Simulation summary

## monoclinic InGa<sub>2</sub>Al<sub>3</sub>As<sub>6</sub> (Pm, no. 6), applied [010]–[001] shear of +4.5%
DFT-PBEsol results
energy relative to the unstrained cell: 4.968 meV/atom
shear stress: 1.490 GPa

## trigonal Te, applied [1-100]–[11-20] shear of +0.75%
PET-MAD-S 1.6+D3(BJ) (machine-learned potential) results
lowest optical phonon at the zone centre (negative if imaginary): 85.82 cm⁻¹

## MnFePdNi9 (Amm2)
DFT-PBEsol results
density of states within about 0.4 eV of the Fermi level: 1.157 states/eV per atom
spin polarisation near the Fermi level: -34.93 %
largest spin moment on one atom: 3.156 μB

## ZrTaSe<sub>4</sub>, nanosheet, +3.2% in-plane biaxial strain
PW91 results
density of states within about 0.2 eV of the Fermi level: 0.469 states/eV per atom
energy relative to the unstrained cell: 20.29 meV/atom
mean in-plane stress, positive in tension: 2.414 N/m

## trigonal Nd<sub>2</sub>Pr<sub>2</sub>Cr<sub>2</sub>As<sub>5</sub> (P-3m1, no. 164)
DFT-PBE results
lattice constant a: 4.227 Å
lattice constant c: 17.64 Å

## tetragonal ordered Ba<sub>0.5</sub>Sr<sub>0.5</sub>HfO<sub>3</sub> (P4/mmm, no. 123), P4/mmm-ordered, unlike-pair fraction 33%
DFT-PBE results
volume: 14.5 Å³/atom

## trigonal Al<sub>2</sub>Cu (P-3m1, no. 164), +2% biaxial strain parallel to (0001)
DFT-PBEsol results
density of states within about 0.2 eV of the Fermi level: 0.238 states/eV per atom
mean in-plane stress, positive in tension: 3.654 GPa

## δ′-NbN (P6<sub>3</sub>/mmc, no. 194)
DFT-r2SCAN results
volume: 10.9 Å³/atom
experiment: volume = 10.55 Å³/atom (diffraction)

## monoclinic Ru<sub>3</sub>Ga<sub>4</sub> (C2/m, no. 12), +0.5% biaxial strain parallel to (100)
PET-MAD-S 1.6 (machine-learned potential) results
volume: 16.3 Å³/atom

## Mg<sub>2</sub>SiSe<sub>6</sub>S, nanosheet, -1.5% in-plane biaxial strain
PW91 results
remark: doubtful: the cells may differ in a second way, such as a distortion that only some of them made, so their differences needn't come from the stated change
theoretical band gap: 0.86 eV

## orthorhombic ordered AgCl<sub>0.6</sub>I<sub>0.4</sub> (Immm, no. 71)
PET-OMat-S (machine-learned potential) results
formation energy: -0.45 eV/atom

## tetragonal Ba<sub>2</sub>ZrMnO<sub>6</sub> (P4/mmm, no. 123)
DFT-HSE06 results
remark: not the ground state
net magnetic moment: 0.30 μB/atom

## tetragonal AlSi<sub>2</sub>NbO<sub>8</sub> (I-4m2, no. 119)
DFT-r2SCAN results
theoretical band gap: 3.66 eV

## trigonal ReMoSTe<sub>3</sub> (P3m1, no. 156)
rVV10 results
formation energy: -0.09 eV/atom

## W2TeSe3, sheet
DFT-PBE results
remark: doubtful
electron affinity: 3.68 eV

## orthorhombic ordered BaZr<sub>0.5</sub>Ti<sub>0.5</sub>O<sub>3</sub> (Pmm2, no. 25)
DFT-PBEsol results
remark: doubtful: it includes the strain energy of another functional's geometry
formation energy: -3.27 eV/atom

## trigonal WSnS<sub>3</sub>Se (P3m1, no. 156)
DFT-r2SCAN results
remark: doubtful: it includes the strain energy of another functional's geometry
formation energy: -0.41 eV/atom

## rocksalt CsCl
PET-OMAD-S (machine-learned potential) results
volume: 40.9 Å³/atom
experiment: volume = 43.24 Å³/atom (diffraction)

## monoclinic ordered Hf<sub>1.5</sub>Zr<sub>1.5</sub>CN (Pm, no. 6), +1.6% biaxial strain parallel to (010)
DFT (LDA) results
volume: 14.4 Å³/atom

## hexagonal WP (P-6m2, no. 187)
DFT-r2SCAN results
formation energy: -0.43 eV/atom

## sphalerite (ZnS), (001) biaxial strain, ε<sub>∥</sub> = -3.6%, ε<sub>⊥</sub> = 0
GW (G0W0 from LDA) results
theoretical band gap: 3.68 eV
experiment: unstrained ZnS (sphalerite, F-43m): band gap = 3.6 eV (at Γ)

## trigonal ordered Sn<sub>0.2</sub>Si<sub>0.8</sub>C (P3m1, no. 156)
DFT-PBEsol results
transverse speed of sound in a polycrystal: 5.975 km/s
elastic Debye temperature: 872.0 K

## orthorhombic BaSnHf<sub>2</sub>O<sub>6</sub> (Pmm2, no. 25)
MACE-MPA-0 (machine-learned potential) results
lowest optical phonon at the zone centre (negative if imaginary): 10.67 cm⁻¹

## trigonal In<sub>6</sub>N<sub>5</sub>P (P3m1, no. 156)
PET-OMat-S (machine-learned potential) results
volume: 17.5 Å³/atom

## orthorhombic Ti<sub>2</sub>TaNi<sub>6</sub>Pt<sub>3</sub> (Pmm2, no. 25)
DFT-r2SCAN results
density of states within about 0.4 eV of the Fermi level: 0.562 states/eV per atom

## Ga3LuO6 (Cm)
HSE06@PBE results
theoretical smallest direct gap: 4.505 eV

## orthorhombic Ge<sub>2</sub>SnTiO<sub>6</sub> (Amm2, no. 38)
DFT-PBE results
theoretical smallest direct gap: 1.854 eV

## InGa2Al2As5 (I-4m2), +2% biaxial strain in the (001) plane
SevenNet-l3i5 (machine-learned potential) results
volume: 25.4 Å³/atom

## 3C-SiC (F-43m)
DFT-PBE results
remark: doubtful: it includes the strain energy of another functional's geometry
energy relative to the P-6m2 structure: -505.5 meV/atom

## hexagonal HfTa<sub>2</sub>NbN<sub>4</sub> (P-6m2, no. 187), +3.6% biaxial strain parallel to (0001)
DFT-PBEsol results
lattice constant a: 3.089 Å
lattice constant c: 10.83 Å
density: 12.79 g/cm³
mean distance to the nearest neighbour: 2.228 Å
shortest distance from N to its first shell of neighbours: 2.210 Å
longest distance from N to its first shell of neighbours: 2.266 Å

## Pb2ZrTiO6 (Pmm2), +2.25% shear strain between [100] and [001]
DFT-PBE results
remark: doubtful
hole mass (harmonic mean over directions): 0.581 m_e

## Ba2SrTi3O9 (Pmm2), -1% uniaxial strain along [010]
DFT-PBE results
remark: without LO-TO splitting
highest zone-center phonon frequency: 732 cm-1